We ran r2SCAN+DMFT at 600 K with a fixed double counting, paramagnetic on orthorhombic CrFeAs₂ [Pnnm] (double counting: fixed, bands: r2scan, kelvin: 600) and found that its paramagnet's gap by DMFT is 0.0 eV, its paramagnet's largest lasting local moment along one axis by DMFT is 2.76 μB and its largest instantaneous local moment along one axis by DMFT is 3.13 μB. When the (061) surface of Zr3O [Cmc21] is calculated with GGA-PBEsol, the surface energy is 1.8 J/m2. When hexagonal Nb₂Mn₃Al [P6₃/mmc] is calculated with r2SCAN meta-GGA, the formation energy is -0.2 eV/atom. We ran r2SCAN+U on orthorhombic CuSnO₃ [Ibca] and found that its calculated band gap is 1.9 eV. When SrV4Si2 [Cmmm] is calculated with r2SCAN meta-GGA (remark: the magnetic order is undecided), the largest atomic moment is 0.79 μB, the magnetisation is 0.00 T, the size of the spin polarisation at Fermi level is 0.00 % and the lead of parallel spins over the best other order is -3.2 meV per magnetic atom. When the (011) surface of HfZn3 [Imma] is calculated with r2SCAN meta-GGA, the work function is 4.0 eV. We ran r2SCAN meta-GGA on monoclinic Mg₄ScPS₄ [Cm] and found that its magnetic moment is 0.0 μB/atom. When CaMg3Cd2Bi4 [P2/m] is calculated with r2SCAN+rVV10, the shear modulus is 18 GPa and the Young's modulus is 48 GPa. We ran r2SCAN, harmonic on rhombohedral MgZr(BO₃)₂ [R3̄] and found that its lowest optical phonon at Γ (negative if imaginary) by r2SCAN is 174 cm⁻¹, its highest phonon at Γ without the LO shift by r2SCAN is 1236 cm⁻¹, its lowest phonon among the waves that double the cell (negative if imaginary) by r2SCAN is 104 cm⁻¹, its most imaginary phonon (negative, or 0 if there is none) by r2SCAN is 0 cm⁻¹, its top of the phonon spectrum by r2SCAN is 1396 cm⁻¹ and its mean phonon frequency by r2SCAN is 537 cm⁻¹. When orthorhombic InSiPS₂ [P222] is calculated with r2SCAN meta-GGA, the density is 3.07 g/cm³, the energy above competing phases is 25 meV/atom and the cohesive energy is 3.85 eV/atom. We ran r2SCAN meta-GGA on cubic K₂LiMnH₆ [Fm3̄m] and found that its magnetic moment is 0.4 μB/atom. We ran r2SCAN+rVV10 on monoclinic HfO(NO₃)₂ [P2₁/m] and found that its calculated band gap is 4.1 eV. We ran r2SCAN meta-GGA on Co2Sn2Ge [Fmmm] and found that its formation energy is 0.1 eV/atom. We ran r2SCAN meta-GGA on monoclinic Ta₃Fe₂Si [Pc] and found that its formation energy is -0.3 eV/atom. When rhombohedral ScSiS₃ [R3̄] is calculated with r2SCAN+rVV10, the density is 2.65 g/cm³ and the cohesive energy is 5.06 eV/atom. When LaNdAl2O6 [P4/nbm] is calculated with r2SCAN meta-GGA (remark: 4f moments left out), the magnetic moment is 0.0 μB/atom. When La2PNSe4 [P21] is calculated with r2SCAN+rVV10, the calculated least direct gap is 0.57 eV. When monoclinic LiLuScTaO₆ [Pm] is calculated with r2SCAN meta-GGA, the bulk modulus is 149 GPa. We ran HSE06 hybrid DFT on monoclinic HgPd₃Te₄ [C2/m] and found that its calculated band gap is 0.0 eV. We ran r2SCAN meta-GGA on YCoHfN3 [Pmmn] and found that its density is 8.93 g/cm³, its energy above competing phases is 38 meV/atom, its cohesive energy is 6.29 eV/atom and its states at Fermi level is 0.19 per eV per atom. We ran r2SCAN+rVV10 on a monoclinic ZnSn₂Sb₂(111) slab [C2/m] and found that its surface energy is 0.6 J/m2. We ran r2SCAN+rVV10 on triclinic Bi₂SiS₅ [P1̄] and found that its density is 4.94 g/cm³, its energy above competing phases is 4 meV/atom and its cohesive energy is 3.72 eV/atom. We ran r2SCAN meta-GGA on Ca5Nb3O12 [P-1] and found that its formation energy is -3.2 eV/atom. We ran r2SCAN+rVV10 on monoclinic CrRuTe₃ [C2/m] and found that its volume is 23 Å³/atom. When a tetragonal Mn₄GaGe(111) slab [P4/nmm] is calculated with r2SCAN meta-GGA, the work function is 4.1 eV. We ran r2SCAN+rVV10 on cubic LiGaSn₇ [P4̄3m] and found that its bulk modulus is 46 GPa. We ran the learned potential PET-MAD, at its own relaxed structure and not DFT's on rhombohedral MgTiO₃ [R32] and found that its volume in a learned potential, at its own relaxed structure is 10.17 Å³ per atom, its formation energy in a learned potential, at its own relaxed structures is -3.205 eV per atom and its energy above rivals in a learned potential, at its own relaxed structures is 54 meV per atom. In the lab, MgTiO3 (R-3) shows a volume of 10.26 Å³/atom (diffraction). In the lab, MgTiO3 (geikielite, R-3) shows a formation enthalpy of -1572.6 kJ/mol (298.15 K). When Pt3P7 [R-3] is calculated with r2SCAN+rVV10, the volume is 18 Å³/atom. When AgFeO(SeO3) [Pbca] is calculated with r2SCAN+U+rVV10, the volume is 13 Å³/atom. When hexagonal BaSr₂Tc₃O₉ [P6₃/mmc] is calculated with HSE06 hybrid DFT, the formation energy is -2.2 eV/atom. When an orthorhombic Rb₂NiAs₂(130) slab [Cmcm] (non-spin-polarized) is calculated with r2SCAN meta-GGA (remark: may be polar), the surface energy is 0.3 J/m2. We ran r2SCAN meta-GGA on a tetragonal CrNb₅O₄(001) slab [P4/mmm] (non-spin-polarized) and found that its surface energy is 1.1 J/m2.